First-principles data

According to r2SCAN+D3(BJ), BrF5 in Cmc21 has a unit-cell parameter a of 6.359 Å, a unit-cell parameter b of 7.143 Å, a lattice constant c of 7.831 Å, a theoretical density of 3.266 g/cm^3, a mean NN distance of 1.769 Å and a minimum distance from F to its nearest neighbors of 1.717 Å. Measurements on BrF5 (Cmc21) find a density of 3.09 g/cm³ (212 K).

According to r2SCAN+SOC, ordered Mg0.375Zn0.625S0.875Se0.125 in P3m1 has a volume of 21.1 A^3/atom.

According to OFR2, Ti2BP in P63/mmc has a heat of formation of -0.91 eV atom⁻¹.

At the HISS level, Pt2AgAu in P2/m (+2% biaxial strain in the (001) plane) (remark: without LO-TO splitting) shows a maximum zone-center phonon frequency (no LO-TO splitting) of 188 1/cm.

According to AM05, KBrCl2 in R-3m (+4.5% shear strain between [1-100] and [0001]) has a computed band gap of 2.35 eV.

According to HSE06+BSE, cubic RbZnF3 has a lowest direct exciton binding energy of 1.051 eV and a RI at 589 nm (incl. excitons) of 1.595. In the lab, it shows a refractive index of 1.508 (powder, at 589 nm, grain immersion).

According to GGA-PBEsol, HgCrF6 in R-3 (remark: without LO-TO splitting) has a maximum zone-center phonon frequency (no LO-TO splitting) of 585 1/cm.

At the GGA-PBEsol level, FeCoSn4 in I422 shows a magnetic moment per atom of 0.18 Bohr magnetons per atom.

At the r²SCAN level, Ruddlesden-Popper Ba2ZrO4 in I4/mmm shows an ε(0) of 35.5.

According to GGA-PBEsol, SrAl2Ge2O8 in P-3 has an ε(0) of 7.6.

According to GGA-PBEsol, Mg3ZnGa2Al3 in P-62m has a computed band gap of 0.00 eV.

According to PET-OMat-S (machine-learned potential), Ta2Pt in I4/mmm (remark: without LO-TO splitting) has a maximum zone-center phonon frequency (no LO-TO splitting) of 171 1/cm.

According to BEEF-vdW, Ag2In in R3m has a mean density of states in a window of roughly ±0.2 eV centred on EF of 0.349 states/eV per atom, an unscreened plasma energy averaged over polarisation directions of 8.072 eV, a ħω_p,ab of 8.080 eV, a Drude plasma energy ħω_p along the c axis of 8.058 eV, a product of resistivity and electron mean free path, averaged over directions of 9.783 10⁻¹⁶ Ω m² and a (ρλ)_ab of 9.529 10⁻¹⁶ Ω m².

At the HSE level, TiRuAl2 in F-43m shows a computed direct gap Eg,dir of 0.901 eV, an orientationally averaged effective hole mass (harmonic average) of 0.529 m₀, a Hill-averaged shear modulus GH of 63.23 GPa, a Hill-averaged Young's modulus of 169.9 GPa, a single-crystal elastic constant C11 of 207.8 GPa and a single-crystal elastic constant C12 of 168.3 GPa.

At the PBEsol+D3(BJ) level, Ba2SiGe in Amm2 shows a mean density of states in a window of roughly ±0.2 eV centred on EF of 0.360 states/eV per atom.

According to DD-PBE0, InAl3P3Sb in Pmm2 (+3% biaxial strain in the (001) plane) has a computed direct gap Eg,dir of 1.580 eV.